First-principles data

CsCl-type CoHf | r2SCAN+D4 | total magnetic moment per atom 0.48 μB per atom
I2Mn [P-3m1] | r2SCAN+D4 (remark: in its own antiferromagnetic order) | total magnetic moment per atom 0.00 μB per atom
T′-CuNd2O4 [I4/mmm] | RPBE (remark: 4f moments left out) | total magnetic moment per atom 0.00 μB per atom
CeS [Fm-3m] | r2SCANh (remark: in its own antiferromagnetic order) | total magnetic moment per atom 0.00 μB per atom
transjordanite (Ni2P) | LAK | total magnetic moment per atom 0.00 μB per atom
NaS2Yb [R-3m] | B3LYP (remark: in its own antiferromagnetic order) | total magnetic moment per atom 0.00 μB per atom; vs observed: saturation moment per atom 0.4 μB (in a saturating field, in the basal plane, high-field magnetization)
FeAl [Pm-3m] | HSEsol (remark: in its own antiferromagnetic order) | total magnetic moment per atom 0.00 μB per atom
CdI2-type CoI2 | HSEsol (remark: in its own antiferromagnetic order) | total magnetic moment per atom 0.00 μB per atom
Sr2(VO)3(SeO3)5 [Pnma] | PBE0 (remark: in its own antiferromagnetic order) | total magnetic moment per atom 0.00 μB per atom
cubic Laves phase Co2Hf | optB86b-vdW | total magnetic moment per atom 0.23 μB per atom
CeO4V [I41/amd] | r2SCAN+U (remark: in its own antiferromagnetic order) | total magnetic moment per atom 0.00 μB per atom
HfMo2 [Fd-3m] | AM05 | total magnetic moment per atom 0.00 μB per atom
pyrite-type MnTe2 [Pa-3] | PBE (remark: in its own antiferromagnetic order) | total magnetic moment per atom 0.00 μB per atom
Y3Fe5O12 [Ia-3d] | PBEsol | total magnetic moment per atom 0.25 μB per atom; vs observed: saturation moment per atom 0.25 μB (garnet)
honeycomb IrLi2O3 | PBE | total magnetic moment per atom 0.00 μB per atom
Sc5Sn3 [P63/mcm] | HSE06 | total magnetic moment per atom 0.00 μB per atom